First-principles data

Cu$_2$ZnZrS$_4$ in I$\bar{4}$2m, tetragonal by PBEsol → lattice parameter a 5.433 Å, unit-cell parameter c 10.49 Å, ρ$_{calc}$ 4.417 g/cm^3, mean NN distance 2.304 Å, minimum distance from S to its nearest neighbors 2.281 Å, longest S bond length in the first coordination shell 2.426 Å
In$_6$GaSb$_7$ in R3m, rhombohedral, biaxially strained by -1.6% in the (0001) plane by revPBE (remark: doubtful) → density of electronic states g(E) within roughly 0.4 eV on either side of the Fermi level 0.038 states/eV per atom
Ba$_2$FeTl$_2$O$_6$ in I4/mmm, tetragonal by PBE+U → largest local magnetic moment (spin contribution) 3.660 μ_B
Fe$_7$Co$_4$Ni$_3$ in P4/mmm, tetragonal, -2.25% strain applied along the [001] axis by WC → net magnetic moment μ 2.00 μ_B/atom
ordered Sb$_2$Se$_{1.5}$Te$_{1.5}$, 2D sheet, both in-plane lattice constants changed by +4.5% by PBE+D3(BJ) → effective mass of electrons 0.10 m_e
PtPdNi$_4$ in R$\bar{3}$m, rhombohedral by rSCAN (remark: doubtful: it includes the strain energy of another functional's geometry) → formation enthalpy 0.34 eV per atom
sodium octafluoroprotactinate(V) (Na$_3$PaF$_8$) in I4/mmm, tetragonal by r²SCANh → computed energy band gap 6.08 eV
HfZr3O8 in Pmmm, at 9 GPa by r2SCAN → effective mass of electrons 0.85 m_e
Lu$_2$FeCoC$_2$ in Pmmm, orthorhombic, biaxially strained by +2.4% in the (100) plane by r2SCAN → net magnetic moment μ 0.42 μ_B/atom
Au$_5$Ga in R32, rhombohedral, biaxially strained by +1% in the (11$\bar{2}$0) plane by PBEsol → lattice parameter a 5.012 Å, unit-cell parameter c 14.16 Å, ρ$_{calc}$ 17.28 g/cm^3, mean NN distance 2.845 Å, minimum distance from Ga to its nearest neighbors 2.839 Å, longest Ga bond length in the first coordination shell 2.932 Å
Cd6Se5Te in Cm, +0.75% biaxial strain in the (010) plane by PBE0@PBE → computed E$_g$ (direct) 1.709 eV
WRe in Pm$\bar{3}$m, cubic, 16 GPa by PBE → density of electronic states g(E) within roughly 0.2 eV on either side of the Fermi level 0.811 states/eV per atom, ⟨v$_F$⟩ 6.446 10⁵ m/s
ordered Hf$_{0.5}$Zr$_{0.5}$Cl$_4$ in P2, monoclinic, 2 GPa by HSE06 → computed E$_g$ (direct) 4.664 eV
AlB$_5$P$_6$ in Cm, monoclinic, uniaxial ε_[100] = +1.6%, ε$_⊥$ = 0 by PBE → mean NN distance 2.009 Å, minimum distance from P to its nearest neighbors 1.963 Å, longest P bond length in the first coordination shell 2.263 Å
NaICl2 in R-3m by LDA (remark: without LO-TO splitting) → highest Γ-point phonon frequency 263 cm⁻¹
Sr2ZrTiO6 in P4/mcc, +3% biaxial strain in the (001) plane by PBEsol → computed energy band gap 2.41 eV
BaFeO$_3$ in Pm$\bar{3}$m, cubic, ferromagnetic (001) planes stacked antiferromagnetically by HSE06 → net magnetic moment μ 0.00 μ_B/atom [experiment: BaFeO3 (cubic perovskite, Pm-3m): saturation moment per atom = 0.7 μB (powder, in a saturating field, magnetisation)]
LiAg$_2$Cd in Fm$\bar{3}$m, cubic by PET-MAD-S 1.6 (machine-learned potential) → second-order elastic constant C$_{11}$ 61.43 GPa, second-order elastic constant C$_{12}$ 62.37 GPa, second-order elastic constant C$_{44}$ 32.84 GPa
Pb$_2$ZrSnO$_6$ in P4mm, tetragonal, biaxially strained by -1% in the (110) plane by PBEsol → lattice parameter a 4.117 Å, unit-cell parameter c 8.211 Å, ρ$_{calc}$ 8.597 g/cm^3, mean NN distance 2.136 Å, minimum distance from Pb to its nearest neighbors 2.545 Å, longest Pb bond length in the first coordination shell 2.580 Å
MgZn$_2$O$_3$ in I$\bar{4}$m2, tetragonal, biaxially strained by +1.2% in the (001) plane by PBEsol (remark: without LO-TO splitting) → highest Γ-point phonon frequency 564 cm⁻¹
Al$_2$B$_4$N$_5$P in P$\bar{3}$m1, trigonal by PBE+D3(BJ) → density of electronic states g(E) within roughly 0.4 eV on either side of the Fermi level 0.230 states/eV per atom
ordered HgSe$_{0.5}$Te$_{0.5}$ in P3m1, trigonal, in the Cd$_2$SeTe lattice by MACE-MPA-0 (machine-learned potential) → wavenumber of the lowest-lying optical phonon at the Brillouin zone centre (negative if imaginary) 24.49 cm⁻¹
Mo₃ReS₅Se₃ in Pm, #6 by PBE+D3(BJ) → average volume per atom 18.1 Å3/atom
hafnium diselenide (HfSe$_2$), 2D sheet by PBEsol → electron affinity χ 5.03 eV
Ag$_2$Ta$_4$O$_{11}$ in R$\bar{3}$c, rhombohedral by PBEsol → average volume per atom 12.1 Å3/atom
LiAg$_3$H$_4$F$_8$ in R$\bar{3}$m, rhombohedral by PBEsol → effective mass of electrons 0.60 m_e
Tm2Ni3Si4 in Cmce by PBE → lattice parameter a 5.319 Å, lattice parameter b 14.11 Å, unit-cell parameter c 7.030 Å
Mn$_3$SnO in R$\bar{3}$m, rhombohedral, in the Mn$_3$SnC lattice by LDA → computed energy band gap 0.00 eV
defect chalcopyrite CdAl2Te4 in I-4, +1.5% biaxial strain in the (001) plane by HSE06 → computed E$_g$ (direct) 2.573 eV
ordered W$_{0.75}$Mo$_{0.25}$O$_3$ in Cm, monoclinic, 10 GPa by LDA → computed energy band gap 1.05 eV
V$_3$Fe in Fm$\bar{3}$m, cubic, in the V$_3$Mo lattice by PBEsol → wavenumber of the lowest-lying optical phonon at the Brillouin zone centre (negative if imaginary) 209.0 cm⁻¹
InGaSe2, sheet by PBEsol+SOC (remark: doubtful) → electron affinity χ 4.39 eV